Simulation summary

According to HSE06, ordered Mg0.5Cd0.5Se0.5Te0.25S0.25 (#1) has a computed band gap E_g of 2.4 eV. According to HSE03, Ge2 Mg1 Pd1 Sr1 (#119) (+1.5% shear strain between [100] and [001]) has a computed band gap E_g of 0.0 eV. According to HSE06, purple gold (AuAl2) has a computed band gap E_g of 0.0 eV. In the lab, it shows a band gap of 0 eV (a metal, no gap). At the DD-r²SCANH level, Mg4Cd2TeSe5 (P1) shows a computed band gap E_g of 3.5 eV. At the HSE06 level, CdAu2Zn (P4/mmm) shows a computed band gap E_g of 0.0 eV. According to HSE06+D3(BJ), Cu1 S3 Sn1 (#148) (-2.25% uniaxial strain along [0001]) has a computed band gap E_g of 0.0 eV. According to LDA, Ag1 Ga1 Zr2 (#225) has a computed band gap E_g of 0.0 eV. At the HSE06 level, ordered HgSn0.5Ge0.5P2 (#82) shows a computed band gap E_g of 0.6 eV. According to HSEsol+SOC, InGaAl4N6 (Cm) has a computed band gap E_g of 3.6 eV. At the N12-SX level, Ca3 O6 W1 (#12) (+3% uniaxial strain along [100]) shows a computed band gap E_g of 4.7 eV. When unstrained Ca3 O6 W1 (P21/c) is measured, the band gap is 3.6 eV (powder, diffuse reflectance). According to GW (G₀W₀@r²SCAN), Ba2 La1 O6 Ru1 (#148) (-1.5% biaxial strain in the (0001) plane) (remark: not the ground state) has a computed band gap E_g of 1.9 eV. At the GGA-PBEsol level, ordered ZnGe0.5Si0.5N2 (#121) shows a computed band gap E_g of 1.8 eV.